First-principles data

Crystal & Space group & System & Theory & Remark & Result & measured \\
\hline
Y4AuZn & P4/mmm & - & SCAN+rVV10 & - & V/N 26 Å^3/atom & - \\
SrIrZnCd & Cm & - & r2SCAN meta-GGA & - & near-Fermi-level density of states (DOS, window half-width ≈ 0.4 eV) 0.476 states/eV per atom; frequency of the highest optical mode at Γ in the computed cell 207.3 cm-1; SrIrZn$_2$–SrIrCd$_2$ mixing energy (R3m endmembers as reference) 63.03 meV per atom & - \\
VWGe$_4$ & C2/m & - & r2SCAN meta-GGA & - & density ρ 9.847 g/cc; nearest-neighbor distance averaged over all atoms 2.653 Å; unit-cell parameter a 8.814 Å; cell length b 3.296 Å; c lattice constant 6.574 Å; lattice parameter β (conventional cell) 111.9 degrees & - \\
TiWS$_2$Se$_2$ & Cm & - & HSE06 hybrid DFT & - & theoretical electronic band gap 0.0 eV & - \\
ordered Mg$_{0.5}$Hg$_{0.5}$Te & I$\bar{4}$2d & under 3 GPa & r2SCAN meta-GGA & - & V/N 32 Å^3/atom & - \\
PtNi & R-3m & - & HISS & - & near-Fermi-level density of states (DOS, window half-width ≈ 0.2 eV) 0.261 states/eV per atom; spin polarisation of the electronic states near the Fermi level 3.38 %; maximum local spin moment 1.199 Bohr magnetons & Ni0.5Pt0.5 (alloy, Fm-3m): ordered moment = 0.28 μB (for Ni, magnetic diffuse neutron scattering) \\
ordered Sc$_{0.5}$In$_{0.5}$N & P3m1 & under 8 GPa & r2SCAN meta-GGA & - & softest optical mode frequency at q = 0 (negative if unstable) 134.1 cm-1; directionally averaged lattice thermal conductivity κ$_L$ at room temperature 52.82 W/(m K); κ$_L$ (⊥ c, 300 K) 57.50 W/(m K); c-axis lattice thermal conductivity at room temperature 43.46 W/(m K); directionally averaged lattice thermal conductivity at room temperature without isotope scattering 53.02 W/(m K) & - \\
TiWPtAl$_3$ & Amm2 & - & SevenNet-0 (machine-learned potential) & - & V/N 15 Å^3/atom & - \\
La$_2$Zr$_2$O$_5$Te$_2$ & I4/mmm & under 6 GPa & HSE06 hybrid DFT & - & unit-cell parameter a 4.066 Å; c lattice constant 25.41 Å; density ρ 6.288 g/cc; nearest-neighbor distance averaged over all atoms 2.322 Å; shortest Zr–neighbor distance in the first coordination shell 1.919 Å; maximum first-shell Zr–neighbour separation r$_{max}$ 2.090 Å & - \\
ordered Sn$_{0.4}$Si$_{0.6}$ & C2/m & - & r2SCAN meta-GGA & - & formation energy from the elements 0.1 eV/atom & - \\
CsPbCl$_3$ & R$\bar{3}$c & lattice fixed to that of CsPbBr$_3$ & HSE06 hybrid DFT & - & nearest-neighbor distance averaged over all atoms 3.164 Å; mean Cl-site bond distance (CN = 2) 2.979 Å & - \\
Ba$_2$IrNiO$_6$ & Fm$\bar{3}$m & +2% biaxial strain parallel to (001) & PET-OMat-S (machine-learned potential) & - & softest optical mode frequency at q = 0 (negative if unstable) 71.26 cm-1 & - \\
Rb$_2$Zn$_2$OSe$_2$ & C2/m & - & r2SCAN meta-GGA & - & hole conductivity effective mass (directional harmonic mean) 0.672 m0; frequency of the highest optical mode at Γ in the computed cell 651.5 cm-1 & - \\
CoCrF$_6$ & R$\bar{3}$ & - & PBEsol+DMFT & not the ground state & largest screened d-shell local moment in the paramagnetic phase 3.868 Bohr magnetons; largest instantaneous d-electron local moment 3.884 Bohr magnetons & - \\
HfCoCuAl & Pmm2 & - & DFT (PBEsol) & - & VRH Poisson's ratio 0.403; polycrystalline longitudinal sound velocity 4.424 km s⁻¹; polycrystalline shear wave velocity 1.784 km s⁻¹; elastic Debye temperature θ$_D$ 248.8 K & - \\
SrGaN & P4/nmm & -2% uniaxial strain along [100] & HSE06 hybrid DFT & - & theoretical electronic band gap 0.0 eV & - \\